- UZr₃C₄ [P2/c, no. 13]: RPBE RPBE-calculated nitrogen adsorption energy ΔE_N* -0.79 eV
- TlAgTe₂ [P4/nmm, no. 129]: r2SCAN+rVV10 mean atomic volume 29.4 Å³ per atom [measured: TlAgTe2 (I-4m2): volume = 29.23 Å³/atom (diffraction)]